PET-OMAD-S (machine-learned potential) run on stannite Cu2ZnGeS4 (I-42m) finished: shear modulus (Hill average) = 32.84 GPa, Young's modulus (Hill average) = 86.96 GPa, elastic constant C11 = 107.9 GPa, elastic constant C12 = 69.85 GPa, elastic constant C13 = 69.07 GPa, elastic constant C33 = 109.5 GPa
GGA-PBEsol run on CsO3Br (R3m) finished: volume = 19.6 Å³ per atom
r²SCAN run on rock-salt tantalum(IV) carbide finished: volume = 11.1 Å³ per atom; vs experiment: volume 11.04 Å³/atom (diffraction)
r²SCAN run on fcc elemental lithium finished: density of states within about 0.2 eV of the Fermi level = 0.458 states/eV per atom, mean Fermi velocity = 8.779 10⁵ m/s, Drude plasma energy (mean over directions) = 6.907 eV, resistivity times mean free path, ρλ (mean over directions) = 9.575 10⁻¹⁶ Ω m²; vs experiment: Li (Im-3m): plasma energy 6.4 eV (Drude fit to optical data)